Computed values

We ran DFT (r2SCAN) on W2MnB2 in P4/mbm and found that its compression modulus is 313 GPa.

We ran DFT (r2SCAN) on rhombohedral BTO in R3m and found that its compression modulus is 115 GPa. As measured, BaTiO3 (R3m) has a bulk modulus of 124 GPa (rhombohedral perovskite, 175 K, high-pressure neutron powder diffraction).

When KScTe4 in P4/nbm is calculated with DFT (r2SCAN), the compression modulus is 31 GPa.

We ran DFT (r2SCAN) on Th3C2O in Immm and found that its compression modulus is 156 GPa.

When Na2HgS2 in Pbca is calculated with r²SCAN+rVV10, the compression modulus is 25 GPa.

When Y5BS4 in I4/m is calculated with DFT (r2SCAN), the compression modulus is 92 GPa.

When TiMo2Si6 in C222 is calculated with DFT (r2SCAN), the compression modulus is 195 GPa.

We ran DFT (r2SCAN) on CrCo6Ga5 in P-3m1 and found that its compression modulus is 189 GPa.